Simulation summary

TlInP2Se6 (P-1) was studied in vdW-DF-cx, where its lattice constant a equals 6.448 Å, its lattice constant b equals 7.461 Å, its lattice constant c equals 12.138 Å, its cell angle α equals 100.14 degrees, its cell angle β equals 93.70 degrees and its cell angle γ equals 114.28 degrees.
As measured, Rb2O (Fm-3m) has a volume of 25.52 Å³/atom (diffraction). antifluorite Rb2O was studied in vdW-DF2, where its volume equals 27.9 Å³ per atom.
When Mg2Si (Fm-3m) is measured, the bulk modulus is 55 GPa (Voigt average from measured stiffnesses). Within B3LYP, Mg2Si (Fm-3m) is found to have a bulk modulus of 55 GPa.
Measurements on Cr2MgO4 (Fd-3m) find a band gap of 2.98 eV (nanostructure). CaTi2O4-type Cr2MgO4 was studied in PBE+U, where its calculated band gap equals 2.54 eV.
When Ti6K2O13 (C2/m) is measured, the band gap is 3.5 eV (powder). Within LC-ωPBE, jeppeite (Ti6K2O13) (on the r2SCAN structure) is found to have a calculated least direct gap of 10.00 eV.
Experimentally, VN (Fm-3m) has a volume of 8.79 Å³/atom (diffraction). delta-VN was studied in revPBE+D3, where its volume equals 8.4 Å³ per atom.
In experiments on ZnAs (Pbca), a = 5.679, b = 7.277, c = 7.559 Å (powder, X-ray diffraction, on the paper's own axes). Within GGA-PBE, CdSb-type ZnAs is found to have a lattice constant a of 5.754 Å, a lattice constant b of 7.323 Å and a lattice constant c of 7.643 Å.
CsInCl3 (I4/m) was studied in AM05 (remark: it relaxed far from the starting structure), where its lattice constant a equals 17.385 Å and its lattice constant c equals 11.131 Å.
In experiments on ThOSe (P4/nmm), the band gap is 1.65 eV (single crystal, single-crystal optical absorption). Within HSEsol, ThOSe (P4/nmm) is found to have a calculated band gap of 1.39 eV.
As measured, CrSc3O6 (R-3) has a = 8.82, c = 10.22 Å. CrSc3O6 (R-3) was studied in MS2, where its lattice constant a equals 8.767 Å and its lattice constant c equals 10.219 Å.
In experiments on WCl4 (C2/m), the formation enthalpy is -443.1 kJ/mol (298 K). Within GGA-PBE, WCl4 (C2/m) is found to have a formation energy of -0.89 eV per atom.
In the lab, La3S4 (I-43d) shows a formation enthalpy of -401 kcal/mol (298 K). Within PBE0, La3S4 (I-43d) is found to have a formation energy of -2.39 eV per atom.